DFT results

Formula, Space group, System, Functional, Remark, Result, experimental value
FrScTe2, P63/mmc, -, SCAN, -, mh* (harmonic average over directions) 0.381 m_e, -
InAl4N5, #82, -, r2SCAN, without LO-TO splitting, ω_max(Γ) 722 cm-1, -
In5P4As, I-4m2, -, PET-OMAD-S+D3(BJ) (machine-learned potential), -, C44 40.56 GPa; Voigt-Reuss-Hill Poisson ratio ν_VRH 0.308; HV (empirical estimate) 4.451 GPa; longitudinal sound velocity vl (polycrystalline) 4.569 km/s; polycrystalline transverse sound velocity 2.406 km/s; Debye temperature from elastic constants 273.2 K, -
L12 HfPt3, Pm-3m, -, BEEF-vdW, -, volume per atom 16.6 Å^3/atom, HfPt3 (P63/mmc): volume 15.83 Å³/atom (diffraction)
BAl4Sb3As2, #160, -, r2SCAN, -, E_form -0.07 eV/atom, -
Mg3BeH4F4, C2, -, PBEsol, -, largest normal-mode wavenumber at the simulation cell's Brillouin-zone center 1877 cm-1, -
BaSrSb, #129, -, PBEsol, -, calculated electronic band gap 0.00 eV, -
wurtzite MgTe, P63mc, -, PBEsol, without LO-TO splitting, ω_max(Γ) 260 cm-1, -
LiTaPtCd, #216, -, rSCAN, -, calculated electronic band gap 1.07 eV, -
Li3YAs2, #164, -, r2SCAN, -, volume per atom 17.5 Å^3/atom, -
TiZrTa2Si2, #107, -, PBEsol, -, density of states within about 0.2 eV of the Fermi energy 0.499 states/eV per atom, -
RbO4Cl, #121, -, HSE06, -, volume per atom 19.9 Å^3/atom, RbO4Cl (Pnma): volume 16.82 Å³/atom (diffraction)
Ga6Se5S, P3m1, at 3 GPa, rVV10, -, lowest Γ-point phonon frequency excluding acoustic modes (imaginary reported as negative) 24.44 cm-1, -
NaIrS2, #194, -, PBEsol, -, volume per atom 17.9 Å^3/atom, -
LaMn2AlGaSi, #99, -, PBEsol+SOC, -, magnetic moment 0.22 μB/atom, -
Pt7Cu, #225, -, MS2, -, calculated electronic band gap 0.00 eV, -
LiCuGa2Se2S2, #5, -, DD-RSH-CAM, -, "calculated direct gap Eg,dir 3.149 eV", -
CdNiSnSe4, #82, -, MACE-MPA-0 (machine-learned potential), not the ground state, volume per atom 26.6 Å^3/atom, -
LaYPdZn, #216, -, HSE06, -, volume per atom 24.2 Å^3/atom, -
YCuMnGe2, #119, "+1.5% uniaxial strain along [110], other dimensions held", HSE06, without LO-TO splitting, ω_max(Γ) 254 cm-1, -
Bi8PdRh3, #12, -, r²SCAN+D3(BJ)-ATM, -, volume per atom 24.3 Å^3/atom, -
Si3C, #31, -0.5% biaxial strain in the (100) plane, Tersoff (force field), -, volume per atom 14.2 Å^3/atom, -
Ru3AlNi2, #156, -, PET-OMat-S (machine-learned potential), -, lowest Γ-point phonon frequency excluding acoustic modes (imaginary reported as negative) 86.89 cm-1, -
In3GaBi4, #115, -, PBEsol, -, volume per atom 36.4 Å^3/atom, -
GeSiO4, #65, at 4 GPa, r2SCAN, -, volume per atom 8.4 Å^3/atom, -
Mn2Fe2Ni, I4mm, +1% uniaxial strain along [001], r2SCAN, without LO-TO splitting, ω_max(Γ) 297 cm-1, -
YScAl2N4, #12, -, PET-OMat-S+D3(BJ) (machine-learned potential), -, E_form -1.56 eV/atom, -
LaMgSi, #109, -, PBEsol, -, E_form -0.43 eV/atom, -
GaCuO2, C2/m, -, MACE-MPA-0+D3(BJ) (machine-learned potential), -, volume per atom 11.2 Å^3/atom, GaCuO2 (R-3m): volume 11.32 Å³/atom (diffraction)
Na5BrI4, I4/mmm, -, HSE06, -, "calculated direct gap Eg,dir 4.690 eV", -
Nb3Ru, #225, at 10 GPa, HSE06, without LO-TO splitting, ω_max(Γ) 251 cm-1, -
HfNb, P21/m, -, HSEsol, -, density of states within about 0.2 eV of the Fermi energy 1.060 states/eV per atom; average Fermi velocity 3.303 10⁵ m/s, -